Calculated properties

When NbCl3I (space group C2/m) is calculated with LC-ωPBE, the calculated largest gap near EF is 7.057 eV and the calculated HOMO-LUMO energy gap ΔEHL is 7.057 eV.
When LiZrCuAu₃ (space group R3m, No. 160) is calculated with DFT (LDA) (remark: doubtful: it includes the strain energy of another functional's geometry), the formation energy referenced to the F-43m phases of LiZrCu₄ and LiZrAu₄ is -60.97 meV/atom.
We ran HSE03 on RuNiCu₂ (space group R3m, No. 160) and found that its calculated band gap is 0.00 eV.
When NbSnS₂Se₂ (space group P-3m1, No. 164) is calculated with PBEsol+DMFT, the largest persistent d-electron local moment in the paramagnet is 0.209 Bohr magnetons and the largest instantaneous d-shell moment m_inst is 1.711 Bohr magnetons.
We ran DFT-HSE06 on In substituting for Zn (next to 2 Cu and 10 Zn) in CuZn8 (space group I4/mmm) (1 in 24) and found that its substitutional energy is 0.50 eV.
We ran DFT-r2SCAN on Co₉B₂CSn₃ (space group P-3m1, No. 164) and found that its cell volume per atom is 11.2 Å^3/atom.
When substitutional Ge on the Sn site in SnTe (space group Pnma, No. 62) (1 out of 16) is calculated with HISS, the calculated largest gap near EF is 0.761 eV and the calculated HOMO-LUMO energy gap ΔEHL is 0.761 eV. Experiment gives undoped SnTe (Fm-3m) a band gap of 0.2 eV.
When substitutional Bi on the Sn site in RuAgSn₄ (space group Fmmm, No. 69) (1 out of 16) is calculated with DFT-r2SCAN, the near-Fermi-level density of states (DOS, window half-width ≈ 0.4 eV) is 0.333 states/eV per atom.